DFT results

* Sc2GaSb (Cmcm): r2SCAN Debye temperature derived from elastic moduli 339.8 K
* Li5NI2 (Immm): PBEsol Debye temperature derived from elastic moduli 255.9 K
* In3GaAs2Sb2 (Pmm2): N12 Debye temperature derived from elastic moduli 231.0 K
* Cd3Zn2Se4Te (#160): r2SCAN Debye temperature derived from elastic moduli 201.9 K
* Hf2TaRu (P4/mmm): r2SCAN Debye temperature derived from elastic moduli 301.8 K
* Sc4SnSe3 (Cmmm): HSE06 Debye temperature derived from elastic moduli 366.2 K
* SrAlBi2 (#123): PBEsol Debye temperature derived from elastic moduli 169.9 K
* La3Sn4Ge2 (C2/m): r2SCAN Debye temperature derived from elastic moduli 217.7 K
* SrAgAs (#71): r2SCAN Debye temperature derived from elastic moduli 255.3 K; vs experiment: SrAgAs (P63/mmc): Debye temperature = 220 K (single crystal, calorimetric, low-temperature Cp/T fit with T^3 and T^5 terms)
* TlAlF6 (#148): HSE06 Debye temperature derived from elastic moduli 315.2 K
* SrNiSeO6 (#149): PBEsol Debye temperature derived from elastic moduli 492.9 K
* NaBi2TaO6 (R3), R3 order with 50% unlike pairs: MACE-MPA-0 (machine-learned potential) Debye temperature derived from elastic moduli 278.2 K
* CaHgGe (#129): PET-MAD-S 1.6 (machine-learned potential) Debye temperature derived from elastic moduli 203.0 K
* MgAg2TiSe4 (#82): BEEF-vdW Debye temperature derived from elastic moduli 167.4 K
* Zr2IrCo (R-3m), on the lattice of Ti2IrCo: PBEsol Debye temperature derived from elastic moduli 240.9 K
* FeSn2C6P6 (#162): r2SCAN+rVV10 Debye temperature derived from elastic moduli 235.2 K
* 9R-barium germanate (#166): r2SCAN Debye temperature derived from elastic moduli 475.4 K
* GaAlBSb3 (#8): SevenNet-0 (machine-learned potential) Debye temperature derived from elastic moduli 211.9 K
* Mg3CrO6 (#146): PBEsol Debye temperature derived from elastic moduli 596.5 K
* LiGaSTe (#9): PBEsol Debye temperature derived from elastic moduli 231.2 K
* La3Ru2Pb3 (#12): r2SCAN Debye temperature derived from elastic moduli 188.3 K
* Sr2GeO2S2 (#12), cell parameters taken from Sr2SnO2S2: PBEsol Debye temperature derived from elastic moduli 290.0 K
* KCuH3 (#139): vdW-DF2 Debye temperature derived from elastic moduli 325.6 K
* FeIr2Ga (#225), under 6 GPa: PBEsol Debye temperature derived from elastic moduli 340.9 K
* Ti3Si5Ge (#5): r2SCAN Debye temperature derived from elastic moduli 700.9 K
* MgCu2SiSe4 (I-42m): r2SCAN Debye temperature derived from elastic moduli 281.4 K
* Mg2PN3 (Cmc21): GAM Debye temperature derived from elastic moduli 820.6 K
* Ca2Sc3S6 (#12): PBEsol Debye temperature derived from elastic moduli 467.1 K
* CoSn (#12): PBEsol Debye temperature derived from elastic moduli 366.9 K
* WCrNi6 (#25): PET-OMat-S (machine-learned potential) Debye temperature derived from elastic moduli 442.0 K
* IrSnTe4 (#10): rev-vdW-DF2 Debye temperature derived from elastic moduli 191.9 K
* ZrPd2O6 (#162): LDA Debye temperature derived from elastic moduli 550.6 K